First-principles data

Task: estimate the r2SCAN+rVV10 result for trigonal Cd₃O₅H₄ in P3̄m1.
Answer: calculated least direct gap 1.44 eV

Q: What does r2SCAN+rVV10 give for tetragonal GaNaI₄ in I4̄?
A: The calculated least direct gap is 3.41 eV.

Q: What does HSE06 give for orthorhombic PdLiKAs₂ in Cmcm?
A: The calculated least direct gap is 1.07 eV.

Q: What does HSE06 give for orthorhombic PbMg₂P₂ in Pnma?
A: The calculated least direct gap is 1.31 eV.

Task: estimate the PBE0 result for Cs2LuF5 in Amm2.
Answer: calculated least direct gap 9.02 eV and density 5.43 g/cm³

Q: What does HSE06+D3 give for trigonal La₂GeI₂ in P3̄m1?
A: The calculated least direct gap is 0.64 eV, the calculated band gap with spin-orbit coupling is 0.44 eV, the density is 5.62 g/cm³ and the energy above competing phases is 0 meV/atom.

Q: What does HSE06 give for orthorhombic bismuth oxyfluoride in Pnma?
A: The calculated least direct gap is 4.07 eV.
Experimentally, BiOF (P4/nmm) has a band gap of 3.64 eV (optical gap).

Task: estimate the HSE06 result for tetragonal aluminum arsenate in I4̄.
Answer: calculated least direct gap 6.58 eV, density 2.73 g/cm³ and energy above competing phases -123 meV/atom
Measurements on AlAsO4 (trigonal, P3121) find a density of 3.359 g/cm³.

Q: What does HSE06 give for orthorhombic Ag₃LiTe₄ in Pnma?
A: The calculated least direct gap is 0.99 eV.

Task: estimate the r2SCAN result for tetragonal TlLi₄Te₃ in P4/mmm.
Answer: calculated least direct gap 0.79 eV

Q: What does r2SCAN give for cubic sodium thiophosphate?
A: The calculated least direct gap is 2.69 eV.
Measurements on Na3PS4 (P-421c) find a band gap of 4.05 eV (powder, UV-vis diffuse reflectance).

Task: estimate the HSE06 result for orthorhombic TiNd₂O₅ (remark: 4f levels left out).
Answer: calculated least direct gap 5.27 eV

Task: estimate the HSE06 result for rhombohedral ScBe₃AgS₅ in R3m.
Answer: calculated least direct gap 2.92 eV

Task: estimate the HSE06 result for CaZnSn2O6 in R3.
Answer: calculated least direct gap 3.85 eV

Task: estimate the HSE06 result for cubic IrLiCs₂I₆ in Fm3̄m.
Answer: calculated least direct gap 1.79 eV and calculated band gap with spin-orbit coupling 1.63 eV

Q: What does HSE06 give for tetragonal titanyl sulfate in P4/n?
A: The calculated least direct gap is 5.17 eV.

Q: What does HSE06 give for trigonal TaSn₂F₉ in P3̄m1?
A: The calculated least direct gap is 5.52 eV, the calculated band gap with spin-orbit coupling is 5.43 eV, the density is 4.24 g/cm³ and the energy above competing phases is -25 meV/atom.

Task: estimate the HSE06 result for rhombohedral TaSr₃LiO₆ in R3̄c.
Answer: calculated least direct gap 5.43 eV, calculated band gap with spin-orbit coupling 5.42 eV, density 5.85 g/cm³ and energy above competing phases -16 meV/atom

Q: What does HSE06 give for LaZrF7 in P21?
A: The calculated least direct gap is 8.60 eV.

Q: What does HSE06 give for monoclinic Hg₃Cl₂ in C2/m?
A: The calculated least direct gap is 2.34 eV.

Task: estimate the HSE06 result for orthorhombic Mg₂Ba₂GeN₄ in Ibam.
Answer: calculated least direct gap 2.90 eV

Q: What does HSE06 give for orthorhombic BeTlF₃ in Cmc2₁?
A: The calculated least direct gap is 5.82 eV.

Task: estimate the r2SCAN+rVV10 result for H2OF3 in C2.
Answer: calculated least direct gap 3.85 eV

Task: estimate the HSE06 result for hexagonal Ca₃La₃B₅O₁₅ in P6₃mc.
Answer: calculated least direct gap 6.54 eV

Task: estimate the HSE06 result for monoclinic SrS₄O₁₃ in C2/c.
Answer: calculated least direct gap 6.99 eV

Task: estimate the HSE06 result for orthorhombic CdBiAgSe₃ in Imm2.
Answer: calculated least direct gap 0.87 eV

Q: What does HSE06 give for trigonal TaCo₂CsSe₆ in P3̄1m?
A: The calculated least direct gap is 0.91 eV.

Q: What does HSE06 give for trigonal BaGe₂Cl₆ in P3̄?
A: The calculated least direct gap is 4.76 eV.

Q: What does HSE06 give for hexagonal barium titanate in P6₃/mmc?
A: The calculated least direct gap is 3.32 eV.
As measured, BaTiO3 (P4mm) has a smallest direct gap of 3.05 eV (298 K, optical absorption).

Task: estimate the r2SCAN result for tetragonal VCdAgO₄ in I4̄.
Answer: calculated least direct gap 2.28 eV

Q: What does r2SCAN give for trigonal ZnMg₂N₂ in P3̄m1?
A: The calculated least direct gap is 1.35 eV.

Q: What does HSE06 give for rhombohedral AlGeTe in R3̄m?
A: The calculated least direct gap is 1.26 eV.